{"formula": "monoclinic TaNb₂W₈", "sg": "C2/m, monoclinic", "xc": "r2SCAN+SOC", "mean atomic volume [Å³ per atom]": 16.4}
{"formula": "H2MnOCl2", "sg": "Pnma", "xc": "DFT (r2SCAN)", "mean atomic volume [Å³ per atom]": 15.9, "measured": "volume 16.01 Å³/atom (298 K, diffraction)"}